At the r²SCAN+rVV10 level, CsTl3Cl4 (P4/mmm) shows a mean atomic volume of 28.9 A^3/atom.
According to r²SCAN+rVV10, monoclinic Mn2O3 (C2/c, #15) has a mean atomic volume of 10.1 A^3/atom. Experimentally, Mn2O3 (Ia-3) has a volume of 10.43 Å³/atom (diffraction).
According to DFT (PBE), Ca2Au2O5 (P42/m) has a mean atomic volume of 14.4 A^3/atom.
According to r2SCAN meta-GGA, monoclinic Na2CuIO6 (P21/c, #14) has a mean atomic volume of 10.7 A^3/atom.
At the r2SCAN meta-GGA level, tetragonal Eu3V2O7 (I4/mmm, #139) shows a mean atomic volume of 12.2 A^3/atom.
According to r2SCAN meta-GGA, trigonal Co2GaGe2 (P-3m1, #164) has a mean atomic volume of 13.4 A^3/atom.
According to optB86b-vdW, monoclinic Cd(NH3)I2 (Cm, #8) has a mean atomic volume of 20.5 A^3/atom.
According to r2SCAN meta-GGA, orthorhombic ordered CsAuSe0.5S0.5 (Amm2, #38) has a mean atomic volume of 35.4 A^3/atom.
According to r²SCAN+D4, triclinic (SeS7)2(I2) (P-1, #2) has a mean atomic volume of 30.2 A^3/atom.
At the r2SCAN meta-GGA level, rhombohedral NaFe2OsO6 (R3, #146) shows a mean atomic volume of 10.6 A^3/atom.
At the r2SCAN meta-GGA level, cubic CsRhBr3 (Pm-3m, #221) shows a mean atomic volume of 29.1 A^3/atom.
According to DFT (PBE), MnInSn (P4/nmm) has a mean atomic volume of 21.8 A^3/atom.
At the HSE06 hybrid DFT level, tetragonal Ag3CuF6 (I4/m, #87) shows a mean atomic volume of 14.2 A^3/atom.
According to r²SCAN+U, rhombohedral Li3Mn4O8 (R-3m, #166) has a mean atomic volume of 9.5 A^3/atom.
At the r2SCAN meta-GGA level, cubic HfNiBi (F-43m, #216) shows a mean atomic volume of 20.0 A^3/atom.
According to optB86b-vdW, LiBiPoI2 (R3m) has a mean atomic volume of 36.6 A^3/atom.
At the HSE06+D3 level, PdCl2 (C2/m) shows a mean atomic volume of 23.2 A^3/atom. As measured, PdCl2 (Pnnm) has a volume of 23.33 Å³/atom (diffraction).
At the r2SCAN meta-GGA level, USeS (Pnma) shows a mean atomic volume of 22.3 A^3/atom.
According to r²SCAN+U, tetragonal CsCoFeF7 (P4mm, #99) has a mean atomic volume of 15.6 A^3/atom.
According to DFT (PBE), cubic Cs2SrMgF6 (Fm-3m, #225) has a mean atomic volume of 18.3 A^3/atom.
According to r2SCAN meta-GGA, hexagonal BaPd3As2 (P6/mmm, #191) has a mean atomic volume of 20.3 A^3/atom.
According to r²SCAN+U, RbCoO2 (I-42d) has a mean atomic volume of 16.1 A^3/atom.
At the r2SCAN meta-GGA level, orthorhombic KScTi2O6 (Pmc21, #26) shows a mean atomic volume of 11.1 A^3/atom.
At the r²SCAN+U level, orthorhombic SrMnO3 (C2221, #20) shows a mean atomic volume of 11.7 A^3/atom. As measured, SrMnO3 (P63/mmc) has a volume of 11.64 Å³/atom (diffraction).
At the DFT (PBE) level, rhombohedral Rb4Au7Sn2 (R-3m, #166) shows a mean atomic volume of 31.7 A^3/atom. When it is measured, the volume is 29.88 Å³/atom (diffraction).
According to HSEsol, orthorhombic RbZnAuSe2 (Cmme, #67) has a mean atomic volume of 27.2 A^3/atom.
At the DFT (PBE) level, tetragonal BaAl2S4 (I-4, #82) shows a mean atomic volume of 26.9 A^3/atom.
At the r²SCAN+U+rVV10 level, VIBr2 (P-1) shows a mean atomic volume of 30.2 A^3/atom.
At the r2SCAN meta-GGA level, Li6Mg2Mn3O8 (C2) shows a mean atomic volume of 10.4 A^3/atom.
At the r²SCAN+rVV10 level, orthorhombic Cs2GeI4Br2 (Imm2, #44) shows a mean atomic volume of 39.1 A^3/atom.
According to DFT (PBE), cubic AgCrSe2 (Fd-3m, #227) has a mean atomic volume of 20.0 A^3/atom. In the lab, AgCrSe2 (R3m) shows a volume of 20.66 Å³/atom (4 K, diffraction).
According to r2SCAN meta-GGA, tetragonal Ba2Mn3CoAs4 (P42/mcm, #132) has a mean atomic volume of 22.8 A^3/atom.